cubic BaSnO3 [Pm-3m] by DFT (LDA) => longitudinal sound speed in the polycrystalline material 6.481 km s⁻¹, isotropic aggregate V<sub>S</sub> 3.780 km s⁻¹, Debye temperature derived from elastic moduli 519.9 K; vs experimental value: longitudinal speed of sound = 6150 m/s (cubic perovskite), transverse speed of sound = 3.81 km/s (at 95% of the theoretical density, at room temperature, by ultrasonic pulse-echo, on a sintered polycrystal), Debye temperature = 522 K (cubic, ceramic, from elastic constants, about 95% dense, ultrasonic pulse-echo)
sodium chloride by MACE-MPA-0 (machine-learned potential) => longitudinal sound speed in the polycrystalline material 4.347 km s⁻¹, isotropic aggregate V<sub>S</sub> 2.588 km s⁻¹, Debye temperature derived from elastic moduli 298.6 K; vs experimental value: longitudinal speed of sound = 4.5 km/s (halite, isotropic polycrystal average), transverse speed of sound = 2.612 km/s (B1 rock salt, 300 K, ultrasonic measurement on single crystals), Debye temperature = 281 K (representative value)
strontium titanate [#127] by rigid-ion Morse (force field) => longitudinal sound speed in the polycrystalline material 7.676 km s⁻¹, isotropic aggregate V<sub>S</sub> 4.368 km s⁻¹, Debye temperature derived from elastic moduli 630.2 K; vs experimental value: SrTiO3 (Pm-3m): Debye temperature = 515 K (from heat capacity below 9 K, on a single crystal); SrTiO3 (perovskite, Pm-3m): longitudinal speed of sound = 8.03 km/s (isotropic aggregate value), transverse speed of sound = 4.77 km/s (isotropic aggregate value)
AlSb [F-43m] by DFT-r2SCAN => longitudinal sound speed in the polycrystalline material 4.867 km s⁻¹, isotropic aggregate V<sub>S</sub> 2.780 km s⁻¹, Debye temperature derived from elastic moduli 297.4 K; vs experimental value: longitudinal speed of sound = 4.85 km/s (298 K), transverse speed of sound = 2.84 km/s, Debye temperature = 292 K